Simulation summary

C15 SmRu2 by DFT (PBE) => atomic volume 18.4 Å^3/atom; vs experiment: volume 18.03 Å³/atom (diffraction)
Ni2SiS4 (P4/nmm, #129) by r²SCAN+rVV10 => atomic volume 20.1 Å^3/atom
Cs2AgInBr6 (P-3m1) by HSEsol => atomic volume 34.2 Å^3/atom
K2FeTiSe4 (P2/c, #13) by DFT (r2SCAN) => atomic volume 24.1 Å^3/atom
Ag2Te (P212121), no spin by r²SCAN+rVV10 => atomic volume 22.7 Å^3/atom; vs experiment: Ag2Te (P21/c): volume 22.56 Å³/atom (297 K, diffraction)
CsNaTiO3 (Cmcm, #63) by r²SCAN+rVV10 => atomic volume 15.5 Å^3/atom
AgFe2F3 (C2) by r²SCAN+U => atomic volume 22.1 Å^3/atom
TmMg4Ir4 (I4/m, #87) by DFT (r2SCAN) => atomic volume 17.2 Å^3/atom
Lu2TeO6 (P312, #149) by hybrid DFT (HSE06) => atomic volume 13.2 Å^3/atom
KLaSn (Pnma, #62) by DFT (r2SCAN) => atomic volume 39.2 Å^3/atom
AgMnO3 (P-1, #2) by r²SCAN+U => atomic volume 11.2 Å^3/atom
C3H3N3Cl4 (P1) by r²SCAN+D4 => atomic volume 15.1 Å^3/atom
LiCaMnH8 (I-4, #82) by DFT (r2SCAN) => atomic volume 8.3 Å^3/atom
NdSb7Te2 (R-3m, #166) by r²SCAN+rVV10 => atomic volume 31.3 Å^3/atom
K4ThO4 (C2/m, #12) by DFT (r2SCAN) => atomic volume 20.9 Å^3/atom
BC6 (R-3, #148) by DFT (r2SCAN) => atomic volume 6.0 Å^3/atom